{"compound": "potassium sulfate", "space_group": "P-3m1", "method": "PBE", "cell volume per atom [Å³ per atom]": 17, "measured": "K2SO4 (Pnma): volume 15.36 Å³/atom (200 K, diffraction)"}
{"compound": "Ti3Pb", "space_group": "P6_3/mmc", "method": "r2SCAN", "mass per unit volume [g/cc]": 7.66, "E_coh per atom [eV atom⁻¹]": 4.36, "electronic density of states at the Fermi level N(EF) [per eV per atom]": 0.74}
{"compound": "NiCu3N", "space_group": "Pm-3m", "method": "r2SCAN", "formation enthalpy [eV atom⁻¹]": 0.3}
{"compound": "manganese oxyhydroxide", "space_group": "Cm", "method": "r²SCAN+rVV10", "cell volume per atom [Å³ per atom]": 9, "measured": "MnO(OH) (Pnma): volume 8.72 Å³/atom (diffraction)"}
{"compound": "FeNi3", "space_group": "P6_3/mmc", "method": "PBE", "largest atomic magnetic moment [μB]": 2.87, "μ0M [T]": 1.25, "abs((N_↑ − N_↓)/(N_↑ + N_↓)) at EF [%]": 64, "magnetic energy difference ΔE = E_other − EFM (lowest-energy other order) [meV per magnetic atom]": 56, "measured": "Fe0.25Ni0.75 (Pm-3m): ordered moment 3.1 μB (single crystal, for Fe, 300 K, atomically ordered, neutron scattering); FeNi3 (Pm-3m): saturation magnetisation 1.21 T (aged for maximum atomic ordering, approximate value)"}
{"compound": "LiOsMoO6", "space_group": "P321", "method": "r2SCAN", "formation enthalpy [eV atom⁻¹]": -1.7}
{"compound": "Na2CuBe3As3", "space_group": "Imm2", "method": "r²SCAN+rVV10", "net magnetization [μB per atom]": 0.0}
{"compound": "Ag2HgSnS4", "space_group": "P2/m", "method": "r²SCAN+rVV10", "net magnetization [μB per atom]": 0.0}
{"compound": "Rb2Ra2V3F12", "space_group": "P-3m1", "method": "r²SCAN+rVV10", "formation enthalpy [eV atom⁻¹]": -3.4}
{"compound": "Ta3Ni4Be2Si2", "space_group": "Immm", "method": "PBE", "mass per unit volume [g/cc]": 10.27, "E_coh per atom [eV atom⁻¹]": 5.90, "electronic density of states at the Fermi level N(EF) [per eV per atom]": 0.54}
{"compound": "EuNi4Cu", "space_group": "Cmmm", "method": "r2SCAN", "cell volume per atom [Å³ per atom]": 14}
{"compound": "PbReO3", "space_group": "Pm-3m", "method": "r2SCAN", "largest atomic magnetic moment [μB]": 1.20, "μ0M [T]": 0.00, "magnetic energy difference ΔE = E_other − EFM (lowest-energy other order) [meV per magnetic atom]": -434}